Simulation summary

CdZnSc$_{4}$O$_{8}$ [F$\bar{4}$3m, cubic] by DFT (PBE) -> computed band gap 3.11 eV
ordered AlTe0.25Se0.25S0.5 [P3m1], under 3 GPa by r²SCAN+D3(BJ) -> mean electron mass 0.65 m_e
Ta2NbGe6 [C222] by WC -> density of states within about 0.2 eV of the Fermi level 0.379 states/eV per atom
L12 PtNi$_{3}$, using the PtCu$_{3}$ cell parameters by WC -> spin polarisation near the Fermi level -71.61 %, largest spin moment on one atom 0.776 μB
CsAuCuBr$_{3}$ [Ama2, orthorhombic] by DFT (PBE) -> energy of formation -0.77 eV/atom
Ti [I4/mmm] by DFT (r2SCAN) (remark: doubtful: it includes the strain energy of another functional's geometry) -> energy relative to the P6/mmm structure 149.2 meV/atom
Li$_{2}$NaAs [Fm$\bar{3}$m, cubic] by HSE06+D3(BJ) -> computed smallest direct gap 2.818 eV
InAlN$_{2}$ [P3m1, trigonal], under uniaxial strain of -4.5% in the [0001] direction by WC -> energy relative to the unstrained cell 22.53 meV/atom, uniaxial stress, positive in tension -11.66 GPa
NaPt$_{3}$B [P6/mmm, hexagonal] by DFT (r2SCAN) -> volume 14.8 Å³/atom; vs observed: volume = 14.67 Å³/atom (diffraction)
alpha-beryllium monoxide by MACE-MPA-0 (machine-learned potential) -> volume 7.1 Å³/atom; vs observed: volume = 6.90 Å³/atom (diffraction)
Mn$_{2}$CoNi [Pmmm, orthorhombic] by DFT (PBE) -> density of states within about 0.4 eV of the Fermi level 1.284 states/eV per atom, largest spin moment on one atom 2.460 μB
B1 indium mononitride by LAK -> shear modulus (Hill average) 101.4 GPa, Young's modulus (Hill average) 253.3 GPa, elastic constant C11 264.7 GPa, elastic constant C12 120.3 GPa, elastic constant C44 127.2 GPa
double perovskite Ba$_{2}$ZnOsO$_{6}$ by DFT (r2SCAN) -> density of states within about 0.2 eV of the Fermi level 0.469 states/eV per atom, spin polarisation near the Fermi level 100 %, largest spin moment on one atom 1.389 μB
Sc2CaZrO6 [R3] by SevenNet-l3i5 (machine-learned potential) -> lowest optical phonon at the zone centre (negative if imaginary) 163.3 cm⁻¹
NbMoN$_{2}$ [P$\bar{6}$, hexagonal] by SevenNet-l3i5 (machine-learned potential) -> elastic constant C44 107.3 GPa
TaNb$_{5}$Mo$_{6}$Al$_{4}$ [C2, monoclinic], -1.2% biaxial strain parallel to (001) by vdW-DF (remark: doubtful) -> density of states within about 0.4 eV of the Fermi level 0.846 states/eV per atom
SnSi2CGe2 [Imm2] by WC -> density of states within about 0.2 eV of the Fermi level 0.224 states/eV per atom
Al$_{4}$P$_{2}$AsSb [Pmm2, orthorhombic], under uniaxial strain of -2% in the [010] direction by DFT-LDA -> volume 22.3 Å³/atom
rhombohedral yttrium oxide fluoride, (0001) biaxial strain, ε$_{∥}$ = +2.4%, ε$_{⊥}$ = 0 by DFT (PBEsol) -> computed smallest direct gap 4.852 eV; vs observed: unstrained YOF (R-3m): band gap = 7.2 eV (powder)
PbFe$_{2}$SnO$_{6}$ [R3, rhombohedral] by DFT (PBEsol) -> lattice constant a 5.386 Å, lattice constant c 14.10 Å, density 7.504 g/cm³, mean distance to the nearest neighbour 2.006 Å
Ti$_{3}$VO$_{8}$ [P$\bar{4}$m2, tetragonal], at p = 2.5 GPa by DFT (PBEsol) -> net moment 0.08 μB/atom
InGaP$_{2}$ [P3m1, trigonal] by DFT (PBEsol) -> volume 22.6 Å³/atom
Li$_{3}$ZnSn [R3m, rhombohedral], under uniaxial strain of +1.2% in the [0001] direction by PET-MAD-S 1.6 (machine-learned potential) -> energy relative to the unstrained cell 0.656 meV/atom, uniaxial stress, positive in tension 1.016 GPa
WVO$_{4}$ [Cmmm, orthorhombic], under uniaxial strain of +1.2% in the [100] direction by DFT (PBE) -> lattice constant a 6.724 Å, lattice constant b 6.856 Å, lattice constant c 2.847 Å, density 7.561 g/cm³, mean distance to the nearest neighbour 1.972 Å, shortest distance from V to its first shell of neighbours 1.990 Å